When trigonal Ge3Sn8C (space group P3m1) (+3% isotropic strain within the (0001) plane) is calculated with PET-OMat-S (machine-learned potential), the strain energy Es is 13.51 meV atom⁻¹ and the average in-plane normal stress (+ tensile, − compressive) is 2.303 GPa.
We ran SevenNet-l3i5 (machine-learned potential) on monoclinic NbRu3O8 (space group C2/m) (biaxially strained by +2% in the (001) plane, cell otherwise fixed) and found that its strain energy Es is 14.90 meV atom⁻¹ and its average in-plane normal stress (+ tensile, − compressive) is 10.28 GPa.
We ran mBEEF on trigonal Co6NiTa2Si2 (space group P3m1) (remark: doubtful: it includes the strain energy of another functional's geometry) and found that its ΔHf is -0.2 eV/atom.
We ran DFT-r2SCAN on tetragonal Ti6MnCo (space group I4/mmm) (at p = 3 GPa) and found that its average volume per atom is 15 Å^3/atom.
When orthorhombic CuAgAl2Te4 (space group Ama2) is calculated with DFT (LDA) (remark: doubtful: it includes the strain energy of another functional's geometry), the ΔHf is -0.2 eV/atom.
When trigonal Nb3Fe8Zn (space group P3m1) is calculated with PET-OMat-S (machine-learned potential) (remark: not the ground state; without LO-TO splitting), the maximum zone-center phonon frequency (no LO-TO splitting) is 355 1/cm.
When monoclinic VFe5S8 (space group Pm) (at p = 20 GPa) is calculated with DFT-r2SCAN, the longest V–neighbour distance in the first coordination sphere is 2.264 angstrom and the dilatation ΔV/V is -16.54 %.
We ran rev-vdW-DF2 on monoclinic SnPb7Se4Te4 (space group Pm) (-0.8% isotropic strain within the (010) plane) (remark: doubtful: the gap is so narrow that the bands may be inverted) and found that its hole effective mass mh* harmonically averaged over directions is 0.098 m_e.
We ran DFT-r2SCAN on La2InO2 (space group I4/mmm) (-1.6% biaxial strain in the (001) plane) and found that its average volume per atom is 24 Å^3/atom.
When rhombohedral PtZr3S6Se2 (space group R-3m) (ε = +1.6% along [0001], all other strain components zero) is calculated with DFT (LDA), the calculated minimum direct energy gap is 0.401 eV.
When Y2C electride (shear strain of +2.25% between the [11-20] and [0001] directions) is calculated with DFT-r2SCAN, the electronic DOS in a window of about ±0.2 eV centered on the Fermi energy is 0.759 states/eV per atom, the mean Fermi speed is 2.256 10⁵ m/s, the strain energy Es is 0.558 meV atom⁻¹ and the shear stress σs is 0.340 GPa.
We ran DFT-r2SCAN on orthorhombic LaPdAl (space group Pnma) and found that its ΔHf is -0.9 eV/atom.
When cubic TiNi4Au (space group F-43m) (at p = 10 GPa) is calculated with SCAN, the calculated E_gap is 0.0 eV.
We ran DFT-PBEsol on cubic TiIr2Al (space group Fm-3m) and found that its electronic DOS in a window of about ±0.2 eV centered on the Fermi energy is 1.234 states/eV per atom and its mean Fermi speed is 2.091 10⁵ m/s.
When monoclinic C4Br2F6Te (space group C2/c) is calculated with r2SCAN+D4, the lowest optical phonon frequency at Γ (imaginary shown as negative) is 21.17 1/cm, the average electronic part of the relative permittivity is 2.955 and the long-wavelength refractive index n∞ averaged over polarisation directions is 1.719.
When BiGa2AlN4 (space group Fmm2) is calculated with revPBE0 (remark: doubtful: it includes the strain energy of another functional's geometry), the relative energy E_rel (reference: I-4 ordering) is -7.402 meV atom⁻¹.
We ran DFT-r2SCAN on cubic Ta3NbFe4Co4Ga4 (space group P-43m) (-3% isotropic strain within the (111) plane) and found that its net spin moment is 0.3 μB per atom.
When orthorhombic WInO4 (space group Cmmm) is calculated with vdW-DF3-opt2, the electronic DOS in a window of about ±0.2 eV centered on the Fermi energy is 0.215 states/eV per atom.
In experiments on unstrained SnS (Pnma), the volume is 24.54 Å³/atom (diffraction). When beta-SnS (space group Cmcm) (-0.8% uniaxial strain along [010]) is calculated with rev-vdW-DF2, the average volume per atom is 24 Å^3/atom.
We ran DFT (LDA) on rhombohedral MoH3F3 (space group R3m) (at p = 8 GPa) and found that its electron effective mass m* is 2.47 m_e.
We ran DFT-HSE06 on SrPdF6 (space group R-3) and found that its calculated minimum direct energy gap is 4.633 eV, its G_VRH is 10.45 GPa, its isotropic Young's modulus in the Voigt–Reuss–Hill (VRH) scheme is 22.51 GPa, its C11 is 19.65 GPa, its C12 is -5.46 GPa and its C13 is 8.86 GPa.
We ran vdW-DF2 on tetragonal Y4ScP5 (space group I4/m) and found that its electronic DOS in a window of about ±0.2 eV centered on the Fermi energy is 0.099 states/eV per atom.
When tetragonal Y2ZnAl (space group P4/mmm) is calculated with DFT-r2SCAN, the C13 is 52.70 GPa, the C33 is 100.0 GPa, the C44 is 64.61 GPa, the Poisson's ratio (Voigt–Reuss–Hill average) is 0.235, the longitudinal sound speed in the polycrystalline material is 5.045 km/s and the polycrystalline transverse sound velocity is 2.970 km/s.
Measurements on C5H6IN3O2 (P212121) find an optical gap of 2.53 eV (UV-Vis transmission cutoff). When orthorhombic C5H6IN3O2 (space group P2_12_12_1) is calculated with r2SCAN+D3(BJ), the calculated E_gap is 1.7 eV.
We ran HISS on Zr2CoPtCu2In2 (space group P-4m2) (on the lattice of Zr2CoPtCu2Al2) and found that its electronic DOS in a window of about ±0.2 eV centered on the Fermi energy is 0.353 states/eV per atom.
In the lab, unstrained Ti2AlC (MAX phase, P63/mmc) shows a band gap of 0 eV (a metal, no gap). When Ti2AlC MAX phase (space group P63/mmc) (+4.5% biaxial strain in the (10-10) plane, other dimensions held) is calculated with vdW-DF-C09, the calculated E_gap is 0.0 eV.
We ran SevenNet-0 (machine-learned potential) on trigonal Ni9Cd3CN2 (space group P-3m1) and found that its average volume per atom is 11 Å^3/atom.
When hexagonal Hf6HgBi2 (space group P-62m) is calculated with DFT-PBEsol, the lowest optical phonon frequency at Γ (imaginary shown as negative) is 63.79 1/cm.
We ran MACE-MPA-0 (machine-learned potential) on orthorhombic Li3AgI4 (space group Pmm2) and found that its relative energy E_rel (reference: I-42m ordering) is 0.491 meV atom⁻¹.
When Nb2Ir2GaBi (space group I-42d) is calculated with DFT (LDA), the electron effective mass m* is 0.23 m_e.
When cubic TaCoNiTi (space group F-43m) is calculated with MS2, the electronic DOS in a window of about ±0.2 eV centered on the Fermi energy is 0.821 states/eV per atom, the mean Fermi speed is 2.185 10⁵ m/s, the spin polarization near the Fermi level is -12.81 % and the largest local magnetic moment (spin contribution) is 1.483 μ_B.
When orthorhombic Ti6TeS (space group Amm2) (Amm2 atomic arrangement with 67% mixed pairs) is calculated with DFT-HSE06, the calculated E_gap is 0.0 eV.